Crystal  Symmetry  System  Theory  Atomic volume [Å³ per atom]  lab value
Zn2Hg2SeTe3  P3m1  -1.6% biaxial strain in the (10-10) plane  HISS  30  -
La3In2  Immm  -  r²SCAN+SOC  32  -
KSrCO3F  P-6m2  -  GGA-PBEsol  16  volume 16.07 Å³/atom (293 K, diffraction)
WRe2S5Te  Cm  -  DFT-LDA  18  -
rhombohedral ordered MgS$_{0.2}$Se$_{0.2}$Te$_{0.6}$  R3m, no. 160  -0.8% uniaxial strain along [0001]  PET-MAD-S 1.6+D3(BJ) (machine-learned potential)  29  -
monoclinic Zr$_2$Zn  C2/m, no. 12  -  HSE06 hybrid DFT  21  -
bct elemental silicon  I4/mmm, no. 139  -  WC  22  Si (Fd-3m): volume 20.02 Å³/atom (298 K, diffraction)
tetragonal SrNi$_2$B$_2$N  I4/mmm, no. 139  -  AM05  11  -